DFT results

With r2SCAN+rVV10, we obtain for the (0001) face of Bi2SbTe3 (P-3m1, #164) a γ_surf of 0.16 J/m^2. Calculations on Ba2MgAsP (Cmc21) with r2SCAN meta-GGA yield a crystallographic density D_x of 4.26 g/cm3, a decomposition energy ΔE_d (compound minus competing phases) of 10 meV atom⁻¹ and a cohesive energy per atom of 3.64 eV atom⁻¹. With HSE06 hybrid DFT, we obtain for K2HfSe3 (C2/m, #12) a calculated band gap of 2.83 eV. Calculations on Sn7MoO16 (C2, #5) with DFT (PBEsol) yield a crystallographic density D_x of 6.86 g/cm3, a decomposition energy ΔE_d (compound minus competing phases) of 58 meV atom⁻¹ and a DOS(E_F) of 0.14 per eV per atom. With r2SCAN+rVV10, we obtain for In15CrSe16S8 (Cm, #8) a V/N of 32.4 A^3/atom. With r2SCAN meta-GGA, we obtain for the (21-1) face of Ge8Si15CS48 (P1, #1) (remark: may be polar) a γ_surf of 0.24 J/m^2. With r2SCAN+U, we obtain for Ca8TaMo15O32 (C2, #5) a bulk elastic modulus of 111 GPa. With r2SCAN+rVV10, we obtain for Sr(N3)2 (P21/m, #11) a crystallographic density D_x of 2.91 g/cm3, a decomposition energy ΔE_d (compound minus competing phases) of 63 meV atom⁻¹ and a cohesive energy per atom of 4.67 eV atom⁻¹. In experiments on Sr(N3)2 (Fddd), the density is 2.73 g/cm³. Calculations on FeIn7V8O28 (C2, #5) with r2SCAN+U yield a total magnetic moment per atom of 0.30 Bohr magnetons per atom. Calculations on the (131) surface of RuIr5 (Cmmm) (sites: 1) with RPA, on RPBE's structures yield an adsorption energy of H2O in the random phase approximation of -0.58 eV, an adsorption energy of NH3 in the random phase approximation of -1.19 eV and a RPA adsorption energy difference (H2O minus NH3) of 0.61 eV. With r2SCAN meta-GGA, we obtain for Ba2Y2O5 (C2/m, #12) a shear modulus of 44 GPa and a Young's modulus (Y) of 116 GPa. With derived from HSE06, and from the study of self-trapping (r2SCAN, with the carrier's self-interaction removed), we obtain for KCdZn2(BO3)2F (P-31c) a calculated band-gap energy reduced by the depth of the small hole polaron level of 2.98 eV. With r2SCAN meta-GGA, we obtain for Pd8Al2Sb (C2/m) a bulk elastic modulus of 144 GPa. Calculations on hexagonal InGaO3 with HSE06 hybrid DFT yield a calculated smallest direct band-gap energy E_g,dir of 3.55 eV. In the lab, InGaO3 (β-Ga2O3 type, C2/m) shows a band gap of 3.3 eV (approximate). Calculations on trigonal Te with r2SCAN+rVV10 yield a V/N of 34.2 A^3/atom. Measurements on it find a volume of 33.94 Å³/atom (diffraction). With r2SCAN meta-GGA, we obtain for Tl3AsO4 (P63, #173) a formation energy of -1.19 eV atom⁻¹. Calculations on CaCu2V2O8 (P21/c, #14) with r2SCAN+U yield a formation energy of -2.11 eV atom⁻¹. With r2SCAN+rVV10, we obtain for the (110) face of GaCrTeO6 (P42nm, #102) a semilocal EA of 5.23 eV and a semi-local DFT ionization potential (IP) of 6.92 eV. With r2SCAN meta-GGA, we obtain for Mg9Si5 (P63/m) a calculated band gap of 0.06 eV. With r2SCAN meta-GGA, we obtain for the (0001) surface of AlVO3 (R3c) (remark: may be polar) a γ_surf of 1.63 J/m^2. With r2SCAN, against HSE06's band edges, we obtain for the C interstitial in AgPS (Pnma, #62) a defect donor level below the conduction band edge of 0.83 eV, an acceptor level above the VBM of 0.31 eV and a depth of the defect's deepest level from the nearer band edge of 0.31 eV. With HSE06+D3, we obtain for CaI2 (P-3m1) a calculated band gap of 4.36 eV. Experiment gives CaI2 (P-3m1) a band gap of 6.0 eV. Calculations on SrPtBi2 (P4/nmm) with r2SCAN+rVV10 yield a V/N of 28.2 A^3/atom. With r2SCAN+rVV10, we obtain for Y4In2O (P21/m, #11) a bulk elastic modulus of 60 GPa.